Simulation summary

crystal; symmetry; system; expt.; functional; remark; result
NNb; I41md; -; -; WC; -; calculated Eg^dir 0.651 eV
Bi5SbSe6; P3m1; -; -; PET-OMat-S (machine-learned potential); doubtful: it includes the strain energy of another functional's geometry; E_form -0.29 eV per atom
Ti3NbC4; P-43m; +2% uniaxial strain along [110]; -; revPBE; -; DOS within ~0.2 eV of EF 0.404 states/eV per atom
IrO4Ta; Cmmm; -; -; r2SCAN; doubtful: it includes the strain energy of another functional's geometry; E_form -2.03 eV per atom
wolframite NiO4W; -; -; formation enthalpy -1128 kJ/mol (298 K); PBE; -; E_form -1.68 eV per atom
AlCMoTi; P-3m1; external pressure of 4 GPa; -; PBEsol; -; relative change in volume ΔV/V0 -2.244 %
Ba2NbO6Sn; P4/mmm; -; -; SevenNet-l3i5 (machine-learned potential); -; "Hill shear modulus 78.66 GPa; E_VRH 197.2 GPa; single-crystal elastic constant C11 260.6 GPa; single-crystal elastic constant C12 62.99 GPa; single-crystal elastic constant C13 77.75 GPa; single-crystal elastic constant C33 242.5 GPa"
RbInS2; P63/mmc; -; RbInS2 (C2/c): volume 29.33 Å³/atom (diffraction); PBEsol; -; V/N 24.8 Å³/atom
B3P2Sb; Cc; -; -; MACE-MPA-0+D3(BJ) (machine-learned potential); -; E_form -0.05 eV per atom
alpha-CW; -; -; volume 10.38 Å³/atom (300 K, diffraction); PBE; -; V/N 10.5 Å³/atom
CdS2Zn; P3m1; -; -; Stillinger-Weber (force field); -; "single-crystal elastic constant C44 31.85 GPa; Hill-averaged Poisson ratio 0.292; longitudinal wave velocity of the polycrystalline aggregate 5.360 km/s; polycrystalline transverse sound velocity 2.907 km/s; Debye temperature from elastic constants 343.8 K"
CaSrZr2O6; Pmm2; -; -; PBE; -; bulk modulus B 117 GPa